Computed values

Task: estimate the EAM (force field) result for intermetallic Co₃Pd (space group No. 187).
Answer: V/N 12.2 A^3/atom

Task: estimate the PBEsol result for W3Si4 (space group I4/mmm).
Answer: V/N 13.7 A^3/atom

Task: estimate the PET-MAD-S 1.6 (machine-learned potential) result for Se (space group No. 221).
Answer: V/N 22.3 A^3/atom
Measurements on Se (P21/c) find a volume of 30.28 Å³/atom (diffraction).

Task: estimate the PET-OMat-S (machine-learned potential) result for intermetallic MoRh₂Co (space group No. 25).
Answer: V/N 13.5 A^3/atom

Task: estimate the BLYP+D3(BJ) result for BaSrZnSeO₆ (space group No. 216).
Answer: V/N 12.9 A^3/atom

Q: What does PBEsol give for Cs₂Br₂Cl₃F (space group No. 156)?
A: The V/N is 43.8 A^3/atom.

Task: estimate the PBEsol result for Ca₂LaNbO₆ (calcium lanthanum niobium oxide) (space group No. 12).
Answer: V/N 14.1 A^3/atom

Task: estimate the r2SCAN result for Al₂BNAs₂ (space group No. 8).
Answer: V/N 15.2 A^3/atom

Task: estimate the r2SCAN result for Nb₂WGe₂ (niobium tungsten germanide) (space group No. 127).
Answer: V/N 16.2 A^3/atom

Task: estimate the r2SCAN result for Cd2Zn3S3Se2 (space group R3m).
Answer: V/N 23.1 A^3/atom

Q: What does MEAM (force field) give for intermetallic Zr₈Cu (space group No. 139)?
A: The V/N is 21.9 A^3/atom.

Q: What does MACE-MPA-0 (machine-learned potential) give for intermetallic FeCoNi₃ (space group No. 8)?
A: The V/N is 11.2 A^3/atom.

Task: estimate the PBEsol result for BaSrGa6Al2 (space group P4mm).
Answer: V/N 21.8 A^3/atom

Q: What does HSEsol give for LiBC (space group No. 187)?
A: The V/N is 7.5 A^3/atom.

Task: estimate the SevenNet-0 (machine-learned potential) result for Cu₂ZnHfS₄ (copper zinc hafnium sulfide) (space group No. 111).
Answer: V/N 20.2 A^3/atom

Task: estimate the r2SCAN result for MoCrAsP₃ (space group No. 8).
Answer: V/N 14.3 A^3/atom

Task: estimate the PBEsol result for Rb₄HfTe₄ (rubidium hafnium telluride) (space group No. 121).
Answer: V/N 44.4 A^3/atom

Task: estimate the r2SCAN+rVV10 result for Pb₇S₃Se₄ (space group No. 12).
Answer: V/N 27.7 A^3/atom

Task: estimate the MACE-MPA-0 (machine-learned potential) result for Mn2Ga3 (space group P4/m).
Answer: V/N 14.3 A^3/atom

Q: What does r2SCAN give for Ru₂SiGe (space group No. 4)?
A: The V/N is 13.7 A^3/atom.

Q: What does HSE06 give for HAlTeO5 (space group C2/c)?
A: The V/N is 11.7 A^3/atom.

Q: What does PBEsol give for Mn2NiAl3 (space group P4/mmm)?
A: The V/N is 12.3 A^3/atom.

Task: estimate the r2SCAN+D4 result for KRb₅Br₆ (potassium rubidium bromide) (space group No. 8).
Answer: V/N 40.1 A^3/atom

Task: estimate the r2SCAN result for HfZrIr₆B (hafnium zirconium iridium boride) (space group No. 216).
Answer: V/N 14.6 A^3/atom

Q: What does PBEsol give for NiAlNO (space group No. 129)?
A: The V/N is 10.4 A^3/atom.

Q: What does SOGGA11 give for ScPO₃ (space group No. 160)?
A: The V/N is 15.5 A^3/atom.

Q: What does r2SCAN give for intermetallic HfGa₃ (space group No. 69)?
A: The V/N is 16.7 A^3/atom.
Experimentally, HfGa3 (I4/mmm) has a volume of 17.01 Å³/atom (diffraction).

Task: estimate the AM05 result for tetragonal BaTiO3 (space group P4mm).
Answer: V/N 12.8 A^3/atom
Experimentally, it has a volume of 12.86 Å³/atom (diffraction).

Task: estimate the PBEsol result for Y₄InS₃ (yttrium indium sulfide) (space group No. 139).
Answer: V/N 22.5 A^3/atom

Task: estimate the HSE06 result for La₂YScO₆ (lanthanum yttrium scandium oxide) (space group No. 146).
Answer: V/N 15.1 A^3/atom

Task: estimate the r2SCAN result for TaWSi (space group Ima2).
Answer: V/N 15.2 A^3/atom

Task: estimate the PBEsol result for Sc₆Hf₃TiN₈ (scandium hafnium titanium nitride) (space group No. 8).
Answer: V/N 12.4 A^3/atom